Calculated properties

According to GGA-PBEsol, Na4FeO3 [Cc] has a largest spin moment on one atom of 3.121 μB. At the GGA-PBEsol level, a Ge dopant on a Sb site in RbSbF3Br [P-1] (1 in every 6 substituted) (remark: doubtful: the result may have an error that comes from the set-up or the analysis) shows a largest spin moment on one atom of 0.171 μB. According to HLE16, FeAlF6 (iron aluminum fluoride) [P-31c] has a largest spin moment on one atom of 4.213 μB. At the r²SCAN level, a neutral F interstitial in InCdGaF6 [P312] (27-atom cell) (remark: doubtful) shows a largest spin moment on one atom of 0.220 μB. When NiTa2O6 (P42/mnm) is measured, the ordered moment is 1.93 μB (tri-rutile, for Ni, 2 K, neutron powder diffraction). According to GGA-PBEsol, NiTa2O6 (nickel tantalum oxide) [P42/mnm] has a largest spin moment on one atom of 1.560 μB. According to HSEsol, a (10-10) slab of CoAlF6 (cobalt aluminum fluoride) [R-3] (4.3 Å thick layer) has a largest spin moment on one atom of 3.276 μB. At the r²SCAN level, a film, in (010) orientation, of SrNiF4 (strontium nickel fluoride) (roughly 7 angstroms thick, using the ordered phase's crystallographic axes, outermost fluorine atoms replaced by hydrogen) shows a largest spin moment on one atom of 1.656 μB. According to HSE, a (001)-oriented SbVO4 surface [P21/c] (7.7 Å thick layer) (remark: not the ground state) has a largest spin moment on one atom of 1.528 μB. At the r²SCAN level, a Li dopant on a Cd site in Sr2PbO4-type Cd2SnO4 (1 in every 8 substituted) shows a largest spin moment on one atom of 0.186 μB. When Mn3N2 (I4/mmm) is measured, the ordered moment is 3.4 μB (for Mn, 11 K, neutron powder diffraction). At the HSE level, eta-Mn3N2 shows a largest spin moment on one atom of 3.826 μB. At the BEEF-vdW level, H2Cu3O2F4 [P21/c] (remark: not the ground state) shows a largest spin moment on one atom of 0.691 μB. At the vdW-DF-C09 level, a (101)-oriented K2MnCl4Br2 surface [I4/mmm] (5.7 Å thick layer) shows a largest spin moment on one atom of 2.954 μB. At the optPBE-vdW level, a (010)-oriented double perovskite La2NiTiO6 surface (11.1 Å thick layer) (remark: doubtful) shows a largest spin moment on one atom of 1.512 μB. At the HSE level, a neutral S-on-Mo antisite defect in TiMoSTe3 [P3m1] (54 atoms per supercell) shows a largest spin moment on one atom of 0.459 μB. According to r²SCAN, a Pd dopant on a Ni site (16-fold site) in AuBe5-type UNi5 (1 in every 20 substituted) (remark: doubtful) has a largest spin moment on one atom of 0.892 μB. According to HSE, the neutral N interstitial in Ba6Sr2Pd intermetallic [Fm-3m] (36 atoms per supercell) has a largest spin moment on one atom of 0.077 μB. At the GGA-PBEsol level, a neutral Ni vacancy in TiFeNiAl intermetallic [F-43m] (32 atoms per supercell) (remark: doubtful: the cell, or its vacuum, may be too small for this result) shows a largest spin moment on one atom of 0.747 μB. According to HSEsol, a (100)-oriented EuFCl surface [P4/nmm] (10.1 Å thick layer) has a largest spin moment on one atom of 6.740 μB. At the mBEEF level, Cs2ReFBr5 [I4mm] (remark: not the ground state) shows a largest spin moment on one atom of 2.485 μB. At the optPBE-vdW level, Na2UF6 (sodium uranium fluoride) [P-3] shows a largest spin moment on one atom of 1.980 μB. At the HISS level, a (100) slab of CrSnO4 (chromium tin oxide) [I-4m2] (7.6 Å thick layer) shows a largest spin moment on one atom of 1.838 μB. According to HSE, ordered Cs0.5Rb0.5MnBr3 [P-6m2] (remark: not the ground state) has a largest spin moment on one atom of 4.655 μB and an energy of mixing from CsMnBr3 and RbMnBr3 in the P63/mmc structure of 0.880 meV/atom. At the r²SCAN level, an Au dopant on a Pt site in Pt2Ni3Cu5 intermetallic [P-6m2] (16.7% Au-doped) shows a largest spin moment on one atom of 0.437 μB. According to r²SCAN, a neutral Cr vacancy in CrNi6Sb (chromium nickel antimonide) [P4/mmm] (32 atoms per supercell) has a largest spin moment on one atom of 2.634 μB.